First-principles data

| Crystal | Space group | Method | Formation energy [eV per atom] | expt. |
|---|---|---|---|---|
| Fe6Si2H | Fm-3m | r2SCAN meta-GGA | -0.1 | - |
| D023 HfAl3 | I4/mmm | r2SCAN meta-GGA | -0.4 | formation enthalpy = -148 kJ/mol (powder, 300 K, high-temperature direct drop calorimetry) |